Benchmark for BaMg(CO3)2 (R-3c)

Bulk modulus
- calculated, DFT (r2SCAN): 75 GPa
- lab: 66.2 GPa (single crystal, single-crystal X-ray diffraction in a diamond-anvil cell)

Formation energy
- calculated, r2SCAN+rVV10: -2.377 eV/atom
- calculated, hybrid DFT (HSE06): -2.241 eV/atom
- calculated, DFT (r2SCAN): -2.33 eV/atom
- calculated, HSE06+D3: -2.305 eV/atom
- calculated, DFT (PBE): -2.198 eV/atom
- calculated, MACE-MPA-0 (machine-learned potential): -2.331 eV/atom
- calculated, PBE0: -2.252 eV/atom
- calculated, DFT (LDA): -2.473 eV/atom
- lab: -2351 kJ/mol, or -2.437 eV/atom (formation enthalpy, 298.15 K, temperature dependence of the solubility product)

Lattice constant c
- calculated, DFT (PBE): 34.37 Å
- lab: 33.581 Å (single crystal, 293 K, single-crystal X-ray diffraction)

Lattice constant a
- calculated, DFT (PBE): 5.056 Å
- lab: 5.021 Å (single crystal, 293 K, single-crystal X-ray diffraction)